With r2SCAN, we obtain for MnIrAl intermetallic (space group P4/mmm) a bulk modulus B of 158 GPa.

As measured, AlBO3 (R-3c) has a bulk modulus of 207.2 GPa (synchrotron powder XRD in a diamond anvil cell at room temperature). With r2SCAN, we obtain for aluminum orthoborate (AlBO3) (space group Pna21) a bulk modulus B of 166 GPa.

Calculations on Cr3MnAl2 intermetallic (space group P4mm) with PBEsol yield a bulk modulus B of 207 GPa.

Calculations on cyanogen chloride (CNCl) (space group Pmmn) with r2SCAN yield a bulk modulus B of 7 GPa.

Calculations on Zn3HgSe3S (space group R3m) with r2SCAN yield a bulk modulus B of 64 GPa.

Calculations on MoPO4 (space group Pnma) with r2SCAN yield a bulk modulus B of 124 GPa.

With r2SCAN+rVV10, we obtain for PdAuIn2 intermetallic (space group Fm-3m) a bulk modulus B of 120 GPa.

With r2SCAN, we obtain for manganese gallium germanide (Mn6GaGe) (space group P-6m2) a bulk modulus B of 68 GPa.

With r2SCAN+rVV10, we obtain for iron vanadium sulfide (FeVS2) (space group C2/c) a bulk modulus B of 99 GPa.

With r2SCAN, we obtain for tantalum vanadium carbide (TaVC2) (space group R-3m) (non-spin-polarized) a bulk modulus B of 320 GPa.

With r2SCAN, we obtain for Fe3C-type Pd3Si a bulk modulus B of 175 GPa.

With r2SCAN, we obtain for TiCrGe (space group P-62m) a bulk modulus B of 120 GPa.

With r2SCAN, we obtain for lithium niobium oxide (Li5Nb2O8) (space group P1) a bulk modulus B of 65 GPa.

With r2SCAN, we obtain for Os4CoWSc2B2 (space group P4/mbm) a bulk modulus B of 279 GPa.

Calculations on 1T-chromium disulfide with r2SCAN+rVV10 yield a bulk modulus B of 56 GPa.

With r2SCAN+rVV10, we obtain for HgAsO3 (space group P-31m) a bulk modulus B of 106 GPa.